We ran DFT (PBEsol) on hexagonal WC (P-6m2, No. 187) (uniaxial strain ∥ [11-20]: +3%) and found that its average DOS within approximately ±0.2 eV of the Fermi level is 0.153 states/eV per atom, its mean Fermi speed is 5.248 10⁵ m/s, its strain energy Es is 16.09 meV atom⁻¹ and its uniaxial stress (tension positive) is 17.03 GPa.
When rhombohedral Cs₃MoO₃Cl₃ (R3, No. 146) is calculated with hybrid DFT (HSE06), the computed lowest direct bandgap is 4.796 eV.
When rhombohedral USn (R-3m, No. 166) (+2.4% [0001] uniaxial strain, lateral dimensions fixed) is calculated with hybrid DFT (HSE06) (remark: doubtful: it relaxed to a cell whose proportions differ from the given one's by over 8%), the net spin moment is 1.1 μB per atom.
We ran DFT (r2SCAN) on tetragonal Ti₅WRe₄ (P4/mmm, No. 123) (at a pressure of 4 GPa) and found that its c33 is 326.9 GPa, its c44 is 60.44 GPa, its Poisson's ratio (Voigt–Reuss–Hill average) is 0.377, its polycrystalline longitudinal sound velocity is 5.055 km s⁻¹, its aggregate shear-wave velocity VS is 2.246 km s⁻¹ and its elastic-constant Debye temperature TD is 306.9 K.
When V5Si (Cmmm) is calculated with DFT (r2SCAN), the a is 4.079 Å, the unit-cell edge length b is 12.29 Å, the c-axis lattice parameter is 3.125 Å, the density is 5.995 g/cc, the mean NN distance is 2.539 Å and the distance from silicon to the closest atom in its first coordination shell is 2.569 Å.
We ran DFT (LDA) on trigonal Cr₄Zn₂CP (P-3m1, No. 164) (remark: doubtful) and found that its net spin moment is 0.0 μB per atom.
We ran rVV10 on monoclinic C₇H₆As₂ (P2₁, No. 4) and found that its electron effective mass m* is 1.18 mₑ.
We ran hybrid DFT (HSE06) on CaZrO3 (R-3c) and found that its cell volume per atom is 13 Å3/atom. Measurements on CaZrO3 (Pm-3m) find a volume of 12.99 Å³/atom (diffraction).